DFT results

When GaSbTe$_3$ (Cc, monoclinic) is calculated with GGA-PBE, the computed band gap is 0.7 eV.
We ran optB88-vdW on BiCoO2S (Pmm2) and found that its largest spin moment on one atom is 1.858 μB.
We ran LDA (VWN) on germanium diselenide (P$\bar{3}$m1, trigonal) and found that its computed band gap is 0.0 eV. When GeSe2 (amorphous) is measured, the optical gap is 2.1 eV (298 K).
We ran PET-OMat-S (machine-learned potential) on AgLiO$_6$Ta$_2$ (R32, rhombohedral) ((0001) biaxial strain, ε = +3%) and found that its energy relative to the unstrained cell is 13.82 meV/atom and its mean in-plane stress, positive in tension is 5.938 GPa.
When cubic perovskite rubidium magnesium fluoride is calculated with PBE+U, the computed band gap is 7.3 eV.
We ran MACE-MPA-0 (machine-learned potential) on MgSiO3 (Pbcn) (-4.5% biaxial strain in the (010) plane, other dimensions held) and found that its energy relative to the unstrained cell is 44.67 meV/atom and its mean in-plane stress, positive in tension is -15.86 GPa.
We ran GGA-PBE on a two-dimensional crystal of Bi$_2$SSb$_2$Te$_5$ and found that its formation energy is -0.2 eV/atom.
When thallium(I) fluoride (F$\bar{4}$3m, cubic) is calculated with GGA-PBE, the computed smallest direct gap is 3.179 eV.
We ran MS2 on LaScO3 (R-3c) (on the lattice of LaLuO3) and found that its electron effective mass is 1.18 m_e.
When Ge$_3$Si$_3$V$_{10}$ (P$\bar{6}$2m, hexagonal) is calculated with WC, the density of states within about 0.4 eV of the Fermi level is 0.842 states/eV per atom.
When Co$_4$MoW (F$\bar{4}$3m, cubic) is calculated with MACE-MPA-0 (machine-learned potential), the volume is 12 Å³/atom.
We ran GGA-PBE on HfO$_6$Zr$_2$ (C2, monoclinic) and found that its volume is 25 Å³/atom.
We ran SCAN on AgAlNiPt (P4mm, tetragonal) and found that its density of states within about 0.2 eV of the Fermi level is 0.411 states/eV per atom and its mean Fermi velocity is 5.710 10⁵ m/s.
When S$_2$Sc$_2$Se$_2$Zn (Cmm2, orthorhombic) is calculated with DFT-LDA (remark: without LO-TO splitting), the highest zone-center phonon is 364 cm-1.
When SbVBr8 (P2) is calculated with GW (G0W0 from PBE) (remark: doubtful: the step to a band edge, which was taken from another method's bands, may not hold here), the computed smallest direct gap is 1.182 eV.
We ran GFN1-xTB (tight binding) on AsB$_3$P$_2$ (P3m1, trigonal) and found that its volume is 12 Å³/atom.
We ran GGA-PBE on As$_2$OsPb (R3m, rhombohedral) (pressure: 4 GPa) and found that its density of states within about 0.2 eV of the Fermi level is 0.692 states/eV per atom and its mean Fermi velocity is 4.429 10⁵ m/s.
When Cu$_5$PtSn$_6$ (C2/m, monoclinic) ((001) biaxial strain, ε = +1%) is calculated with GGA-PBEsol, the longest distance from Sn to its first shell of neighbours is 2.751 Å and the strain normal to the (001) plane is -0.891 %.
We ran r²SCAN on BiSbSe$_4$Sn (R3m, rhombohedral) ([0001] axis strained uniaxially by +1%) and found that its mean transverse strain is -0.306 %.
We ran HSE on GeO$_4$Sn (Cmmm, orthorhombic) and found that its computed band gap is 2.9 eV.
When a two-dimensional crystal of GaGe$_2$S$_5$Sb (using the ScGe$_2$SbS$_5$ cell parameters) is calculated with r²SCAN (remark: doubtful), the electron affinity is 4.9 eV.
When CdNi$_2$O$_4$Zn (Cm, monoclinic) is calculated with GGA-PBE (remark: not the ground state), the magnetic moment is 0.5 μB/atom.
When iron(II) selenide (Cmme, orthorhombic) (pressure: 2 GPa) is calculated with rev-vdW-DF2, the lattice constant a is 5.043 Å, the lattice constant b is 5.141 Å, the lattice constant c is 5.384 Å, the density is 6.415 g/cm³, the mean distance to the nearest neighbour is 2.321 Å and the shortest distance from Fe to its first shell of neighbours is 2.321 Å. Experimentally, FeSe (Cmme) has a = 5.309, b = 5.331, c = 5.487 Å (50 K, neutron powder diffraction, on the paper's own axes). Experimentally, FeSe (P4/nmm) at ambient pressure has a density of 6.7 g/cm³ (300 K).
When a two-dimensional crystal of MoTe$_4$W is calculated with GGA-PBEsol (remark: without LO-TO splitting), the highest zone-center phonon is 288 cm-1.